DFT results

* scheelite-type BaWO4 in I41/a, (101) surface: r²SCAN+U surface energy σ 0.55 J/m²
* orthorhombic CaGa2S4 (calcium gallium sulfide) in Fddd, No. 70: r²SCANh net magnetic moment μ 0.00 μB per atom
* orthorhombic indium(II) sulfide: HSE06 calculated bandgap 1.32 eV [measured: band gap = 1.9 eV (orthorhombic)]
* 2H-copper scandium oxide in P6_3/mmc, No. 194: r²SCAN B0 150 GPa
* BiPtTe in P213: r²SCAN+rVV10 density ρ 11.76 g/cc, decomposition energy (negative if stable) -14 meV per atom, cohesion energy 4.05 eV/atom, Fermi-level density of states 0.47 per eV per atom [measured: BiPtTe (maslovite, Pa-3): density = 11.81 g/cm³ (calculated from X-ray cell)]
* trigonal Ga1 Ge1 S3 in P-31m, No. 162: r²SCAN+rVV10 mean atomic volume 20.6 Å3/atom
* CsTlO2 in P63/mmc: r²SCANh ε(0) 15.1
* monoclinic Fe3 Mn2 in C2/c, No. 15: r²SCAN+DMFT at 600 K with a fixed double counting resistivity change with the assumed scattering rate scaled by 0.1 4 %, paramagnetic PF (DMFT, 600 K) 0.0 μW/(cm K²), paramagnetic-state electron thermal conductivity at 600 K from dynamical mean-field theory 14.2 W m⁻¹ K⁻¹
* monoclinic Sc2 Sn1 Te4 in C2/m, No. 12, (1 0 0) facet: r²SCAN+rVV10 valence band maximum below the vacuum level 4.64 eV
* hexagonal Hg1 Mg1 Nd1 in P-62m, No. 189: r²SCAN B0 58 GPa
* CdZn3Te4 in P-43m: r²SCAN+rVV10 shear modulus G 21 GPa, Young's modulus of elasticity 55 GPa
* monoclinic Ag2 Hg1 Se3 Sn1 Te1 in Cm, No. 8: optB86b-vdW net magnetic moment μ 0.00 μB per atom
* triclinic HgTeO3 (mercuric tellurite) in P-1, No. 2: r²SCANh ion-clamped dielectric constant 4.46, minimum optical phonon frequency at q = 0 39 1/cm, highest Γ-point phonon frequency including LO–TO splitting 760 1/cm
* monoclinic Pt3 Se4 in P2/m, No. 10: HSE06 calculated bandgap 0.00 eV
* monoclinic V2(SO4)3 (vanadium(III) sulphate) in P2_1/c, No. 14: r²SCAN+U shear modulus G 41 GPa, Young's modulus of elasticity 99 GPa
* half-Heusler titanium cobalt antimonide: Boltzmann equation in r²SCAN wave-like tunneling fraction of the lattice thermal conductivity at 300 K from the Boltzmann transport equation with r2SCAN 0.00 %, max/min LTC anisotropy at 300 K (DFT-r2SCAN + BTE) 1.00, lowest directional κL at 300 K (r2SCAN, phonon BTE) 24.97 W m⁻¹ K⁻¹, mean phonon Γ/ω at 300 K (r2SCAN BTE) 0.40 %, directionally averaged lattice contribution to the thermal conductivity at 300 K (DFT, r2SCAN) 24.97 W m⁻¹ K⁻¹ [measured: thermal conductivity = 19 W/(m K) (polycrystal, 295 K)]
* tetragonal Ga2 Ge1 Mg1 N4 in I-42m, No. 121, (1 0 2) facet: r²SCAN+rVV10 valence band maximum below the vacuum level 5.30 eV
* monoclinic Hf1 O4 Sn1 in P2/c, No. 13: HSE06 E_f -2.63 eV/atom
* tetragonal Cs1 Mg1 P1 in P4/nmm, No. 129: HSEsol net magnetic moment μ 0.00 μB per atom
* triclinic C2 K1 Mn1 O6 in P-1, No. 2: r²SCAN+U B0 56 GPa
* Ni3V2O8 in Cmce: r²SCAN+U (remark: the magnetic order is undecided) largest atomic magnetic moment 1.68 μB, spontaneous magnetization 0.17 T, FM stabilisation energy against the most favourable competing order 0.0 meV per magnetic atom [measured: ordered moment = 2.4 μB (single crystal, for Ni, 0.1 K, single-crystal neutron diffraction)]
* orthorhombic Ge1 Ni5 in Cmmm, No. 65: r²SCAN vF (rms) 3.10 10⁵ m/s, Drude plasma frequency for E ∥ a 4.04 eV, plasma frequency ωp along b 4.17 eV, ωp,c 4.91 eV
* Sr3Lu4O9 in R32: r²SCAN mean atomic volume 15.3 Å3/atom
* MAX-phase V2GaN: r²SCAN mean atomic volume 11.7 Å3/atom